Simulation summary

Task: estimate the r2SCAN result for CoAs2O6 (space group No. 162) (remark: not the ground state).
Answer: largest on-site spin moment 2.699 μB
In experiments on it, the ordered moment is 2.66 μB (for Co, low-temperature neutron powder diffraction).

Q: What does MVS give for ZrVO4 (space group No. 7)?
A: The largest on-site spin moment is 1.002 μB.

Q: What does HISS give for CdRhF6 (space group No. 148)?
A: The largest on-site spin moment is 0.720 μB.

Q: What does r2SCAN+D3(BJ) give for RhO2F6 (space group P-1) (at 4 GPa)?
A: The largest on-site spin moment is 1.254 μB.